Computed values

SbBN2 (Pmmn, #59) by DFT-LDA → DOS near EF (about ±0.2 eV) 0.264 states/eV per atom
antimony pentoxide (P21/c, #14), under biaxial strain of -1.6% in the (100) plane by r²SCAN → conduction-band effective mass 0.25 mₑ
Zr2N2S (P-3m1, #164), under biaxial strain of -2.4% in the (11-20) plane by GGA-PBEsol → cell volume per atom 13.9 Å3/atom; vs experiment: unstrained Zr2N2S (P-3m1): volume 14.43 Å³/atom (diffraction)
AsCuS2 (P3m1, #156) by GGA-PBEsol → Debye temperature (elastic) 364.1 K